Task: estimate the HSEsol result for chrysoberyl (beryllium aluminium oxide).
Answer: G (polycrystalline average) 167 GPa, isotropic Young's modulus 408 GPa, aggregate Poisson's ratio 0.222, stiffness matrix element C11 457 GPa, stiffness matrix element C12 132 GPa and stiffness matrix element C13 118 GPa
When it is measured, the shear modulus is 160 GPa (chrysoberyl, single crystal, 298 K, isotropic average), the Young's modulus is 446 GPa and the Poisson's ratio is 0.3.

Q: What does HSE06+D3 give for double perovskite Ba2MgWO6 in Fm-3m (remark: without LO-TO splitting)?
A: The highest Γ-point phonon frequency is 855 cm⁻¹.
Experimentally, Ba2MgWO6 (Fm-3m) has a highest zone-centre phonon of 812 cm⁻¹ (powder, Raman).

Task: estimate the optB86b-vdW result for B1 sodium iodide.
Answer: longitudinal elastic wave velocity 2.86 km s⁻¹, transverse sound velocity 1.64 km s⁻¹ and Debye characteristic temperature 166 K
In experiments on it, the longitudinal speed of sound is 2.731 km/s (NaCl structure, polycrystal, derived from elastic constants and density, VRH average), the transverse speed of sound is 1.518 km/s (NaCl structure, polycrystal, derived from elastic constants and density, VRH average) and the Debye temperature is 164 K (cubic, single crystal).

Task: estimate the PBEsol-1/2 result for InSb2Se4Br in C2/m (on the r2SCAN+rVV10 structure).
Answer: calculated band-gap energy 1.81 eV
In experiments on InSb2Se4Br (C2/m), the band gap is 1.35 eV (UV-vis diffuse reflectance).

Q: What does optB88-vdW give for Rh3Hf in Pm-3m?
A: The formation energy from the elements is -0.76 eV per atom.

Q: What does revPBE give for wolframite-type magnesium molybdate?
A: The static dielectric constant κ is 16.9.
In experiments on MgMoO4 (C2/m), the static permittivity is 7.07 (ceramic, at microwave frequency).

Q: What does rVV10 give for Ir3La in R-3m?
A: The formation energy from the elements is -0.55 eV per atom.

Task: estimate the r²SCAN+rVV10 result for α-As2Te3 in C2/m.
Answer: cell parameter a 14.624 Å, unit-cell parameter b 4.022 Å, lattice parameter c 9.994 Å and beta 94.77 degrees
When As2Te3 (C2/m) is measured, a = 14.342, b = 4.016, c = 9.89 Å (300 K, powder X-ray diffraction, on the paper's own axes).